With G0W0+BSE, we obtain for Hf2TeSH2Br2 (space group Pm) a median energy of the optical transitions of 5.688 eV.
Calculations on In2Au2S3Te (space group #5) with LDA yield a mean electron effective mass of 0.29 electron masses.
With PBEsol, we obtain for Cu3CdO4 (space group #166) a volume of 10.0 Å³ per atom.
Calculations on MoBaSe3 (space group #194) with PET-OMat-S (machine-learned potential) yield a formation energy of -1.02 eV per atom.
Calculations on Ti3Co2Cu3 (space group P-62m) with EAM (force field) yield a shear modulus (Hill average) of 31.63 GPa, a Young's modulus (Hill average) of 85.87 GPa, an elastic constant C11 of 118.7 GPa, an elastic constant C12 of 84.84 GPa, an elastic constant C13 of 90.48 GPa and an elastic constant C33 of 140.1 GPa.
With PET-OMat-S (machine-learned potential), we obtain for Ga2AgPSe2 (space group #119) a shear modulus (Hill average) of 24.21 GPa, a Young's modulus (Hill average) of 63.52 GPa, an elastic constant C11 of 95.49 GPa, an elastic constant C12 of 26.31 GPa, an elastic constant C13 of 44.43 GPa and an elastic constant C33 of 85.36 GPa.
With vdW-DF-cx, we obtain for Co3Sb (space group #221) a density of states within about 0.2 eV of the Fermi level of 1.378 states/eV per atom, a mean Fermi velocity of 1.398 10⁵ m/s, a shear modulus (Hill average) of 114.6 GPa, a Young's modulus (Hill average) of 291.2 GPa, an elastic constant C11 of 323.0 GPa and an elastic constant C12 of 155.9 GPa.
Calculations on TaNi2ScO6 (space group #146) with r2SCAN yield an elastic Debye temperature of 524.5 K.
Calculations on MoMnO4 (space group #125) with HSE06 (remark: not the ground state) yield a net magnetic moment of 0.83 μB per atom.
With GFN1-xTB (tight binding), we obtain for SnSi7C8 (space group #160) (+1% biaxial strain in the (0001) plane) a mean electron effective mass of 0.76 electron masses.
With EAM (force field), we obtain for PtPdTa6 (space group #200) a volume of 18.2 Å³ per atom.
With PBEsol, we obtain for Ni3AgCu2Al2 (space group Pmmm) (on the lattice of Pt3AgCu2Al2) a bulk modulus of 79 GPa.
Calculations on NiPtCo2 (space group #38) (-4.5% biaxial strain in the (100) plane, other dimensions held) with SOGGA (remark: doubtful: the average over energy may be far from the value at the Fermi level itself, and can even change the other way) yield a density of states within about 0.2 eV of the Fermi level of 0.964 states/eV per atom and a spin polarisation near the Fermi level of -59.33 %.
Calculations on Mo2WV2 (space group #166) with HSE06 yield a density of states within about 0.2 eV of the Fermi level of 0.452 states/eV per atom.
Calculations on CsCl-type LiAg (space group #221) (on the lattice of AgZn) with AM05 (remark: without LO-TO splitting) yield a highest zone-center phonon frequency of 339 cm⁻¹.
Calculations on β-FeB (space group #62) with r2SCAN yield a bulk modulus of 228 GPa. Experimentally, FeB (Pnma) has a bulk modulus of 248 GPa (powder, X-ray diffraction in a diamond anvil cell to 24 GPa).
With rSCAN, we obtain for Ag2ZnSiSe2Te2 (space group C2) (+2% uniaxial strain along [100]) a calculated smallest direct gap of 0.662 eV.
Calculations on S (space group #139) with LDA yield a volume of 20.0 Å³ per atom. In experiments on S (Fddd), the volume is 25.78 Å³/atom (diffraction).
Calculations on LiGaO2 (space group R-3m) with HSE06 yield a density of 4.194 g/cm³, a mean distance to the nearest neighbour of 1.818 Å, a lattice constant a of 2.990 Å, a lattice constant c of 16.68 Å and a mean distance from the Li site to its 2 nearest neighbours of 1.755 Å. In the lab, LiGaO2 (orthorhombic, class 2mm, Pna21) shows a density of 4.19 g/cm³.
Calculations on Ga4MgSr (space group #187) with r2SCAN yield a volume of 21.2 Å³ per atom.
Calculations on Fe2B (space group I4/mcm) (+2.4% biaxial strain in the (001) plane) with PBEsol yield a lattice constant a of 5.107 Å, a lattice constant c of 4.100 Å, a density of 7.608 g/cm³, a mean distance to the nearest neighbour of 2.127 Å, a shortest distance from B to its first shell of neighbours of 2.050 Å and a longest distance from B to its first shell of neighbours of 2.165 Å. In the lab, unstrained Fe2B (I4/mcm) shows a = 5.11 Å. In the lab, unstrained Fe2B (tetragonal, I4/mcm) shows a density of 7.3 g/cm³.
With SevenNet-0 (machine-learned potential), we obtain for Nb2Zr2Ge3 (space group #12) (+1.5% biaxial strain in the (001) plane) a volume of 18.7 Å³ per atom.
With rVV10, we obtain for C18H14O2Se2 (space group #2) a lowest optical phonon at the zone centre (negative if imaginary) of 43.37 cm⁻¹.
Calculations on Pd5MnSb (space group #123) with PBEsol yield a bulk modulus of 162 GPa.